Simulation summary

Calculations on B3 zinc(II) oxide ((001) in-plane biaxial strain of +1.5%) with DFT-PBEsol yield a volume of 11.8 Å^3/atom. Experimentally, unstrained ZnO (P63mc) has a volume of 11.80 Å³/atom (diffraction).

Calculations on Al3AsSb2 in #156 (uniaxial strain ∥ [0001]: +3%) with PET-OMAD-S (machine-learned potential) yield a volume of 27.4 Å^3/atom.

Calculations on CdZnS2 in P3m1 with PET-OMAD-S (machine-learned potential) yield a volume of 21.9 Å^3/atom.

Calculations on Ba4Se3O in #221 with DFT-PBEsol yield a volume of 32.5 Å^3/atom.

With PBEsol+D3, we obtain for AlBNAs in #160 ((10-10) in-plane biaxial strain of +0.8%) a volume of 12.4 Å^3/atom.

With DFT-PBEsol, we obtain for VTa2CN2 in #156 a volume of 10.1 Å^3/atom.

Calculations on zinc-blende GaAs in F-43m (at 0.5 GPa) with DFT-PBEsol yield a volume of 22.5 Å^3/atom. Experiment gives GaAs (F-43m) at ambient pressure a volume of 22.59 Å³/atom (diffraction).

With MACE-MPA-0 (machine-learned potential), we obtain for TaZrC2 in #123 (1:1 superlattice) a volume of 12.1 Å^3/atom.

With LAK, we obtain for Mg2CaAs2 in #164 a volume of 23.6 Å^3/atom. As measured, it has a volume of 23.26 Å³/atom (diffraction).

Calculations on Si2N in P42/mnm with PET-OMAD-S (machine-learned potential) yield a volume of 18.2 Å^3/atom.

Calculations on rock-salt SnTe in Fm-3m with MS2 yield a volume of 31.0 Å^3/atom. As measured, SnTe (Fm-3m) has a volume of 31.11 Å³/atom (diffraction).

Calculations on B1 strontium sulphide ((001) in-plane biaxial strain of +1.2%) with DFT (LDA) yield a volume of 26.4 Å^3/atom. When unstrained SrS (Fm-3m) is measured, the volume is 27.26 Å³/atom (diffraction).

Calculations on B2NP in #156 with DFT-r2SCAN yield a volume of 8.8 Å^3/atom.

With DFT-r2SCAN, we obtain for hcp Cd in P63/mmc (at 4 GPa) a volume of 20.2 Å^3/atom. In experiments on Cd (P63/mmc) at ambient pressure, the volume is 21.59 Å³/atom (diffraction).

Calculations on rock-salt strontium monoselenide with DFT-PBEsol yield a volume of 29.8 Å^3/atom. In the lab, it shows a volume of 30.23 Å³/atom (diffraction).

With DFT-PBEsol, we obtain for rock-salt cadmium(II) selenide a volume of 22.4 Å^3/atom. In experiments on CdSe (P63mc), the volume is 28.05 Å³/atom (diffraction).